With r²SCAN, we obtain for MoCu2B4 (Immm) (+1.5% uniaxial strain along [010]) a volume of 9.0 Å³ per atom.
Calculations on Al3Nb4 (P6/mmm, no. 191) with LDA yield a volume of 16.1 Å³ per atom.
With r2SCAN+D3(BJ), we obtain for C20H10N2 (P-1, no. 2) (at 1.5 GPa) a volume of 9.1 Å³ per atom. When C20H10N2 (P-1) at ambient pressure is measured, the volume is 10.24 Å³/atom (100 K, diffraction).
With GGA-PBEsol, we obtain for OsRbCsCl4Br2 (I-4m2, no. 119) a volume of 29.2 Å³ per atom.
With r²SCAN, we obtain for Rh6CoNiAl8 (I4/mmm) a volume of 12.8 Å³ per atom.
With GGA-PBEsol, we obtain for AuPt6Cr (P4/mmm, no. 123) (spins alternating (100) planes) a volume of 14.9 Å³ per atom.
Calculations on CrNi3 (Pmmm) with r²SCAN (remark: doubtful: it relaxed to a cell whose proportions differ from the given one's by over 8%) yield a volume of 11.0 Å³ per atom.
With HSE06, we obtain for Sn2SeSO10 (C2, no. 5) (at 3 GPa) a volume of 13.3 Å³ per atom.
Calculations on BiNi6Sc (P4/mmm, no. 123) with SevenNet-l3i5 (machine-learned potential) yield a volume of 13.4 Å³ per atom.
Calculations on 3R-AlCuO2 (+3% uniaxial strain along [1-100]) with PET-OMAD-S+D3(BJ) (machine-learned potential) yield a volume of 9.9 Å³ per atom. When unstrained AlCuO2 (R-3m) is measured, the volume is 10.04 Å³/atom (diffraction).
With MACE-MPA-0 (machine-learned potential), we obtain for Pd5Co (Cmmm, no. 65) a volume of 14.8 Å³ per atom.
Calculations on NiAl (C2/m, no. 12) with GGA-PBEsol yield a volume of 12.6 Å³ per atom. In the lab, NiAl (Pm-3m) shows a volume of 11.96 Å³/atom (diffraction).